DFT results

ordered W₀.₅Mo₀.₅GeSi (Amm2), +2% biaxial strain in the (001) plane
functional: r2SCAN meta-GGA
average volume per atom: 15 A^3/atom

Ti₂Mo₂CN (Imm2), +1.6% biaxial strain in the (100) plane
functional: PET-OMat-S (machine-learned potential)
average volume per atom: 13 A^3/atom

Ba2FeNbO6 (P4/mmm), +1.2% uniaxial strain along [001]
functional: r2SCAN meta-GGA
remark: not the ground state
average volume per atom: 14 A^3/atom

In₂S₃ (indium(III) sulfide) (R3̄m)
functional: PET-OMat-S+D3(BJ) (machine-learned potential)
average volume per atom: 22 A^3/atom
experimental value: In2S3 (R-3c): volume 21.83 Å³/atom (diffraction)

In3B5N8 (C2)
functional: PET-OMat-S (machine-learned potential)
average volume per atom: 11 A^3/atom

ordered Sr₀.₅Ca₀.₅Hf₀.₅Zr₀.₅O₃ (F4̄3m)
functional: MACE-MPA-0 (machine-learned potential)
average volume per atom: 14 A^3/atom

InGa₂B₂P₅ (I4̄m2)
functional: DFT (PBEsol)
average volume per atom: 17 A^3/atom

BaVSe3 (P63/mmc), spins alternating (0001) planes
functional: DFT-LDA
average volume per atom: 23 A^3/atom
experimental value: BaVSe3 (P63/mmc): volume 24.87 Å³/atom (diffraction)

ordered Mo₀.₅W₀.₅N (P4/mmm)
functional: DFT (PBEsol)
average volume per atom: 10 A^3/atom

HfO₂ (hafnia) (P4₂/nmc), -1% biaxial strain in the (001) plane
functional: PET-OMat-S (machine-learned potential)
average volume per atom: 11 A^3/atom
experimental value: unstrained HfO2 (P21/c): volume 11.53 Å³/atom (diffraction)

β-copper mercury iodide (I4̄2m), +2.4% biaxial strain in the (100) plane
functional: GFN1-xTB (tight binding)
average volume per atom: 34 A^3/atom
experimental value: unstrained Cu2HgI4 (I-42m): volume 32.45 Å³/atom (diffraction)

WMoSe4 (Pmmn), -1.5% uniaxial strain along [001]
functional: GFN1-xTB (tight binding)
average volume per atom: 19 A^3/atom

indium(III) antimonide-I
functional: PBE+D3
average volume per atom: 35 A^3/atom
experimental value: volume 34.12 Å³/atom (diffraction)

ordered Mg₀.₄Hg₀.₆Te (Imm2)
functional: DFT (PBEsol)
average volume per atom: 34 A^3/atom

ordered Sn₀.₅GeSi₁.₅N₄ (Pm)
functional: PET-OMat-S (machine-learned potential)
average volume per atom: 12 A^3/atom

B2 silver(I) chloride
functional: GFN1-xTB (tight binding)
average volume per atom: 19 A^3/atom
experimental value: AgCl (Fm-3m): volume 21.33 Å³/atom (diffraction)